Calculated properties

GGA-PBE gives trigonal indium scandium nitride (InScN2) (P3m1, No. 156) (in the InAlN2 lattice) a theoretical smallest direct gap of 1.926 eV.

GGA-PBEsol predicts that half-Heusler YNiSb (at 2 GPa) has a theoretical smallest direct gap of 1.295 eV.

PBE+D3 predicts that CdZnSe2 (P-4m2) (-1% uniaxial strain along [001]) has a theoretical smallest direct gap of 0.805 eV. As measured, unstrained CdZnSe2 (alloy, F-43m) has a band gap of 2.1 eV (experimental value quoted from Adachi's 2009 compilation).

GW (G₀W₀@PBE) predicts that rhombohedral BaTiO3 (R3m, No. 160) (+1.5% strain applied along the [0001] axis) has a theoretical smallest direct gap of 4.232 eV. In the lab, unstrained BaTiO3 (tetragonal, P4mm) shows a smallest direct gap of 3.13 eV (single crystal, 298 K, from k^2 extrapolation, optical absorption edge).